{"formula": "Cu2HgGeSe3Te", "sg": "Cm", "case": "+3.6% [010] uniaxial strain, lateral dimensions fixed", "xc": "PET-MAD-S 1.6 (machine-learned potential)", "ΔE vs. the undeformed cell [meV/atom]": 8.670, "axial stress under uniaxial loading (tensile positive) [GPa]": 3.040}
{"formula": "Pt5SnSb", "sg": "P4/mmm", "xc": "optPBE-vdW", "electronic density of states near the Fermi level (within about 0.2 eV) [states/eV per atom]": 0.472}
{"formula": "indium(I) selenide", "sg": "C2/m", "case": "(100) biaxial strain, ε = +1.2%", "xc": "GGA-PBEsol", "electronic density of states near the Fermi level (within about 0.2 eV) [states/eV per atom]": 0.160, "ΔE vs. the undeformed cell [meV/atom]": 1.045, "average in-plane normal stress (+ tensile, − compressive) [GPa]": 0.589}
{"formula": "Mg2La3Sn", "sg": "Cmmm", "case": "under uniaxial strain of +2.4% in the [010] direction", "xc": "SCAN", "electronic density of states near the Fermi level (within about 0.2 eV) [states/eV per atom]": 0.907}
{"formula": "divanadium carbide", "sg": "I4/mcm", "xc": "rev-vdW-DF2", "electronic density of states near the Fermi level (within about 0.2 eV) [states/eV per atom]": 0.481}
{"formula": "V2AgO6", "sg": "P-1", "xc": "PBEsol+U", "magnetic moment [μB per atom]": 0.11}
{"formula": "KCu4S3", "sg": "P4/mmm", "case": "(001) biaxial strain, ε = +2%", "lab value": "unstrained KCu4S3 (P4/mmm): band gap = 0 eV (metallic, no gap)", "xc": "MS-PBEl", "calculated E_g [eV]": 0.00}
{"formula": "Mg4ZnSeTe4", "sg": "Cm", "xc": "r²SCAN", "volume per atom [Å^3/atom]": 31.1}
{"formula": "URh2Si2", "sg": "Fmmm", "case": "+2.25% equibiaxial strain in (110), other strain components zero", "xc": "GGA-PBEsol", "calculated E_g [eV]": 0.00}
{"formula": "WMo10", "sg": "C2/m", "xc": "GGA-PBEsol", "lowest optical-branch frequency at the BZ center (negative for an imaginary mode) [cm-1]": 89.45}
{"formula": "TiNb2WSe8", "sg": "Pmm2", "xc": "r2SCAN+rVV10", "volume per atom [Å^3/atom]": 22.0}
{"formula": "Nb3In", "sg": "P4/mmm", "xc": "vdW-DF2", "bulk modulus K [GPa]": 119}